How well do first-principles methods describe ZnBi2O6 (P42/mnm)?

Lattice constant a
- lab: 4.841 Å (trirutile, X-ray diffraction)
- lab: 4.839 Å (powder)
- calculated, DFT-PBE: 4.939 Å
- calculated, DFT-r2SCAN: 4.86 Å

Band gap
- lab: 1.8 eV (approximate, n-type conducting)
- lab: 1.7 eV (powder, optical band gap)
- lab: 1.53 eV (optical gap, diffuse reflectance)
- calculated, DFT-HSE06: 0.51 eV
- calculated, DFT-PBE: 0.00 eV
- calculated, GW (G0W0@HSE06): 0.89 eV
- calculated, DFT-r2SCAN: 0.00 eV
- calculated, DFT (LDA): 0.00 eV
- calculated, DFT-PBEsol: 0.00 eV
- calculated, mBJ: 0.29 eV
- calculated, revTPSS: 0.00 eV
- calculated, WC: 0.00 eV
- calculated, r2SCAN+rVV10: 0.00 eV

Lattice constant c
- lab: 9.742 Å (powder)
- lab: 9.751 Å (trirutile, X-ray diffraction)
- calculated, DFT-PBE: 9.932 Å
- calculated, DFT-r2SCAN: 9.811 Å